Calculated properties

Within EAM (force field), Co<sub>4</sub>FePt<sub>3</sub> (I4/mmm, no. 139) (+3% equibiaxial strain in (001), other strain components zero) is found to have a strain-induced change in total energy of 28.95 meV/atom and an average of the two in-plane principal stresses (tension taken as positive) of 11.99 GPa.
Cd3Zn3SSe5 (P3m1) was studied in HSEsol, where its theoretical direct gap E<sub>g</sub>,dir equals 1.507 eV.
Ag<sub>2</sub>ZnSnTe<sub>4</sub> (I-42m, no. 121) (under uniaxial strain of -3% in the [001] direction) was studied in GGA-PBEsol, where its lattice parameter along the a axis equals 6.314 Å, its lattice constant c equals 12.39 Å, its ρ<sub>calc</sub> equals 6.123 g/cm3, its mean nearest-neighbor separation equals 2.685 Å, its smallest first-neighbour distance of silver equals 2.708 Å and its maximum first-shell bond length around silver equals 2.708 Å.
K<sub>2</sub>BiNbO<sub>6</sub> (Fm-3m, no. 225) was studied in SevenNet-l3i5 (machine-learned potential), where its incompressibility equals 126 GPa.
Within GGA-PBEsol, ordered Ge<sub>0.5</sub>Si<sub>2.5</sub>N<sub>4</sub> (R-3m, no. 166) ((0001)-plane biaxial strain: -3%) is found to have a relative change in the (0001) interplanar spacing of 0.817 %.
ScInGa<sub>2</sub>O<sub>6</sub> (Cm, no. 8) (+2% equibiaxial strain in (001), other strain components zero) was studied in DFT-LDA (remark: doubtful), where its hole effective mass m<sub>h</sub>* harmonically averaged over directions equals 1.002 mₑ.
anti-CdI2-type tantalum hemicarbide was studied in PET-MAD-S 1.6 (machine-learned potential) (remark: without LO-TO splitting), where its highest Γ-point phonon frequency equals 606 cm^-1.
Within r2SCAN meta-GGA, CdSiO3 (Cm) (on the lattice of ZnSiO3) (remark: doubtful) is found to have a hole effective mass m<sub>h</sub>* harmonically averaged over directions of 1.702 mₑ.
In the lab, NaSb (P21/c) shows a formation enthalpy of -62.75 kJ/mol (298.15 K, National Bureau of Standards selected value). Within GGA-PBE, NaSb (P63/mmc) (started as wurtzite) is found to have a formation energy of 0.30 eV per atom.
As measured, unstrained CaS (Fm-3m) has a smallest direct gap of 5.3 eV. Within GW (G0W0@PBE), rock-salt CaS (Fm-3m) (+4.5% shear strain between [110] and [001]) is found to have a theoretical direct gap E<sub>g</sub>,dir of 4.937 eV.
Ba3SnTa2O9 (P-3m1) was studied in DFT-LDA, where its hole effective mass m<sub>h</sub>* harmonically averaged over directions equals 0.511 mₑ.
Within PET-MAD-S 1.6 (machine-learned potential), V2H (I41/amd) is found to have an atomic volume of 9.5 Å3/atom.
ordered Ga<sub>0.5</sub>In<sub>0.5</sub>Sb (P3m1, no. 156) was studied in GGA-PBEsol, where its atomic volume equals 31.6 Å3/atom.
InGa4Sb5 (R3m) (-0.5% uniaxial strain along [0001]) was studied in PET-OMat-S (machine-learned potential), where its strain-induced change in total energy equals 0.194 meV/atom and its axial stress under uniaxial loading (tensile positive) equals -0.394 GPa.
Within GFN1-xTB (tight binding), indium(III) arsenide (under uniaxial strain of -2% in the [001] direction) is found to have a strain-induced change in total energy of 0.796 meV/atom and an axial stress under uniaxial loading (tensile positive) of -0.442 GPa.
Pb<sub>2</sub>HfZrO<sub>6</sub> (I4mm, no. 107) ((110)-plane biaxial strain: -1%) was studied in r2SCAN meta-GGA (remark: doubtful), where its hole effective mass m<sub>h</sub>* harmonically averaged over directions equals 0.573 mₑ.
Within PBE+D3(BJ), HfCl4 (P2/c) (+2% uniaxial strain along [100], other dimensions held) is found to have a strain-induced change in total energy of 0.221 meV/atom and an axial stress under uniaxial loading (tensile positive) of 0.325 GPa.
ScAlN2O8 (C2) was studied in SevenNet-l3i5 (machine-learned potential), where its softest optical mode frequency at q = 0 (negative if unstable) equals 107.0 cm^-1.
wurtzite BeTe (P63mc) was studied in PBEsol+D3, where its atomic volume equals 21.5 Å3/atom.
Within r2SCAN+rVV10, ordered In<sub>1.5</sub>Ga<sub>0.5</sub>O<sub>3</sub> (R3, no. 146) is found to have an effective mass of electrons of 0.19 mₑ.
Within GGA-PBEsol, Fe<sub>3</sub>Pt<sub>2</sub>Ni<sub>3</sub> (Pmmm, no. 47) ((010)-plane biaxial strain: +1%) is found to have a theoretical band gap of 0.00 eV.
HgTl<sub>2</sub>Te<sub>4</sub> (I-4, no. 82) (lattice parameters set to HgIn<sub>2</sub>Te<sub>4</sub> values) was studied in GGA-PBEsol, where its D(E) averaged from about 0.2 eV below to about 0.2 eV above E<sub>F</sub> equals 0.048 states/eV per atom.
Within GGA-PBE, a nanosheet of CoNbS<sub>4</sub> (ε = +1.5% along the shortest lattice translation, zero transverse strain) is found to have an electron affinity χ of 5.23 eV.
ordered Ga<sub>0.5</sub>Al<sub>0.5</sub>P (P-4m2, no. 115) was studied in r2SCAN+D3(BJ), where its hole effective mass m<sub>h</sub>* harmonically averaged over directions equals 0.298 mₑ.